First-principles data

Sc2TaNbO8 in #3, -2.25% strain along the [001] axis, no transverse cell relaxation by r²SCAN => calculated direct band gap 4.303 eV
4H-silicon carbide by HSE06@PBE => calculated direct band gap 4.417 eV [observed: SiC (3C, F-43m): smallest direct gap = 6.0 eV (298 K)]
A-lanthanum(III) oxide, at a pressure of 6 GPa by PBE0@PBE => calculated direct band gap 6.510 eV [observed: La2O3 (C-form, Ia-3): optical gap = 5.6 eV (film, onset of strong absorption, UV absorption edge)]
Zn6SeTe5 in P3m1 by HSE06@PBE => calculated direct band gap 1.548 eV
galena (lead sulphide) in #225, -1.5% (001) biaxial strain by GW (G0W0 from PBE) => calculated direct band gap 0.709 eV [observed: unstrained PbS (rocksalt, Fm-3m): smallest direct gap = 0.41 eV (300 K)]
wurtzite boron nitride by HSE06+D3(BJ) => calculated direct band gap 9.970 eV [observed: BN (hexagonal layered, P63/mmc): smallest direct gap = 6.36 eV (film, 300 K, photocurrent excitation spectroscopy)]
CdZn5O6 in #146 by RPBE+D3 => calculated direct band gap 0.594 eV
GaAl3N4 in Pm, +2.25% biaxial strain in the (001) plane by HSE06@PBE => calculated direct band gap 4.522 eV [observed: Al0.75Ga0.25N (alloy, wurtzite, P63mc): band gap = 5.25 eV (film, 300 K, deep-UV photoluminescence)]